Calculations on CsRbK4Te2H2 (I4/mmm) (-3% uniaxial strain along [110]) with M08-SO yield a calculated smallest direct gap of 4.653 eV.

Calculations on BaAl2O4 (P6322) (+1.5% uniaxial strain along [1-100], other dimensions held) with B3LYP+SOC yield a lowest optical phonon at the zone centre (negative if imaginary) of 31.64 cm⁻¹.

Calculations on Cr4MnMgSe8 (No. 216) with HSE yield a net moment of 1.2 μB/atom.

Calculations on In2Zn2MgSe6 (No. 1) ((100) plane strained biaxially by -2%) with r²SCAN yield a calculated smallest direct gap of 1.421 eV.

Calculations on Sc2InY2N5 (I4mm) with MS1 yield an energy of formation of -1.4 eV/atom.

Measurements on Nb2Ca2O7 (P21) find a formation enthalpy of -3346 kJ/mol (298.15 K). With r2SCAN+rVV10, we obtain for Nb2Ca2O7 (No. 36) an energy of formation of -3.2 eV/atom.

With PET-OMAD-S (machine-learned potential), we obtain for Pd2In2AuSb (No. 166) a shear modulus (Hill average) of 23.18 GPa, a Young's modulus (Hill average) of 64.69 GPa, an elastic constant C11 of 144.2 GPa, an elastic constant C12 of 96.07 GPa, an elastic constant C13 of 82.93 GPa and an elastic constant C33 of 120.8 GPa.

With r²SCAN, we obtain for ZnNaRbS2 (No. 15) a volume of 25 Å³/atom.

With vdW-DF-C09, we obtain for LiSnSb (P3m1) (remark: doubtful: it relaxed to a cell whose proportions differ from the given one's by over 8%) an elastic constant C13 of 17.18 GPa, an elastic constant C33 of 28.19 GPa, an elastic constant C44 of 16.50 GPa and a Poisson's ratio (Hill average) of 0.283.

Calculations on Ga4N3As (No. 156) with r²SCAN yield a density of states within about 0.2 eV of the Fermi level of 0.094 states/eV per atom.

Calculations on Sr3CuAg2As3 (R32) (-3% biaxial strain in the (10-10) plane) with r2SCAN+rVV10 yield a density of states within about 0.2 eV of the Fermi level of 0.127 states/eV per atom, an energy relative to the unstrained cell of 17.38 meV/atom and a mean in-plane stress, positive in tension of -4.097 GPa.

Calculations on InRb2KCl6 (No. 148) with r²SCAN yield a volume of 32 Å³/atom.

With optPBE-vdW, we obtain for B5PAs2Sb2 (No. 44) a mean electron mass of 0.39 m_e.

With r²SCAN, we obtain for Al2Cu2TeSeS2 (No. 1) a hole mass (harmonic mean over directions) of 0.490 m_e, a highest zone-centre vibration of the computed cell of 419.9 cm⁻¹ and an energy of mixing from Cu2Al2SeS3 and Cu2Al2Te3Se in the C2 structure of 26.00 meV/atom.

With LDA, we obtain for BiAgBaSr (No. 216) a calculated band gap of 0.0 eV.

With LDA, we obtain for Co4Mn3Fe (Im-3m) an energy of formation of 0.1 eV/atom.

With B1WC, we obtain for NaCsPo (No. 129) a calculated band gap of 2.2 eV.

With HSE, we obtain for SnIn2GeS4 (No. 10) a density of states within about 0.2 eV of the Fermi level of 0.336 states/eV per atom, a shear modulus (Hill average) of 24.04 GPa, a Young's modulus (Hill average) of 63.89 GPa, a Poisson's ratio (Hill average) of 0.329, a longitudinal speed of sound in a polycrystal of 4.285 km/s and a transverse speed of sound in a polycrystal of 2.164 km/s.

With HSE, we obtain for SnScMg2 (No. 123) ((001) plane strained biaxially by +1.2%) a calculated band gap of 0.0 eV.

Calculations on SnInAu (No. 131) with SCAN+rVV10 yield a calculated band gap of 0.0 eV.

Calculations on Y2O2ClI (No. 99) with GGA-PBEsol (remark: without LO-TO splitting) yield a top optical phonon of 534 cm-1.

With r2SCAN-L, we obtain for Y2LaC3O9F3 (No. 38) (remark: doubtful: the cell and its end members may not have kept one structure) an energy of mixing from LaCO3F and YCO3F in the P-62m structure of 8.198 meV/atom.

Calculations on CdHg2Zn2S5 (R3m) with r²SCAN yield an energy of formation of -0.6 eV/atom.

Calculations on L10 IrTa with optB88-vdW yield a lowest optical phonon at the zone centre (negative if imaginary) of 117.2 cm⁻¹.